Task: estimate the r2SCAN result for Mn2BN [No. 194].
Answer: energy of formation -0.07 eV/atom

Q: What does r2SCAN+rVV10 give for Ag2Be2SnS5 [No. 4]?
A: The energy of formation is -0.61 eV/atom.

Q: What does r2SCAN give for Ce3EuErN5 [No. 166]?
A: The energy of formation is -1.69 eV/atom.

Task: estimate the r2SCAN result for PdSc2O4 [No. 14].
Answer: energy of formation -2.85 eV/atom

Task: estimate the r2SCAN result for In5Si2 [P3m1].
Answer: energy of formation 0.01 eV/atom

Q: What does r2SCAN give for Ti4Co6Rh2In3Ge [No. 166]?
A: The energy of formation is -0.42 eV/atom.

Task: estimate the r2SCAN result for VCrH4 [No. 123] (treated as non-magnetic).
Answer: energy of formation -0.05 eV/atom

Q: What does r2SCAN give for Mn4Ir2Pd4Si [P4/mmm]?
A: The energy of formation is -0.40 eV/atom.

When Ti5Si3 (P63/mcm) is measured, the formation enthalpy is -590 kJ/mol (direct reaction calorimetry).
Q: What does r2SCAN give for pentatitanium trisilicide [No. 140]?
A: The energy of formation is -0.76 eV/atom.

Task: estimate the r2SCAN+rVV10 result for CoO(OH) [R3m].
Answer: energy of formation -1.29 eV/atom

Task: estimate the r2SCAN+rVV10 result for ScSnSbS5 [No. 2].
Answer: energy of formation -0.91 eV/atom

Task: estimate the r2SCAN+rVV10 result for YScSe3 [No. 63] (treated as non-magnetic).
Answer: energy of formation -2.08 eV/atom

Task: estimate the r2SCAN+U result for lithium iron(III) diphosphate [No. 4].
Answer: energy of formation -2.39 eV/atom

Q: What does r2SCAN+rVV10 give for Hf4S5 [Cm] (no spin)?
A: The energy of formation is -1.76 eV/atom.

Task: estimate the r2SCAN result for Sc2CO [No. 186].
Answer: energy of formation -2.03 eV/atom

Q: What does r2SCAN+rVV10 give for Sn3O4 [P21/c]?
A: The energy of formation is -1.65 eV/atom.

Task: estimate the r2SCAN result for Zr4Sb2O11 [Cc] (no spin).
Answer: energy of formation -3.01 eV/atom

Q: What does r2SCAN give for Fe6CoRh5 [No. 71]?
A: The energy of formation is -0.22 eV/atom.

Measurements on AlAs (F-43m) find a formation enthalpy of -116.3 kJ/mol (298.15 K).
Q: What does r2SCAN+rVV10 give for wurtzite aluminium arsenide?
A: The energy of formation is -0.60 eV/atom.

Task: estimate the r2SCAN result for CoAlO3 [R-3].
Answer: energy of formation -2.27 eV/atom

Task: estimate the r2SCAN result for Tc4Os3Al [No. 51].
Answer: energy of formation -0.11 eV/atom

Task: estimate the r2SCAN+rVV10 result for SrTiNb2N5 [No. 11].
Answer: energy of formation -1.44 eV/atom

In experiments on MgCN2 (R-3m), the formation enthalpy is -252.3 kJ/mol, or -0.6537 eV/atom.
Q: What does r2SCAN+rVV10 give for magnesium carbodiimide [No. 194]?
A: The energy of formation is -0.79 eV/atom.

Task: estimate the r2SCAN+rVV10 result for Ge2MoS7 [No. 5].
Answer: energy of formation -0.46 eV/atom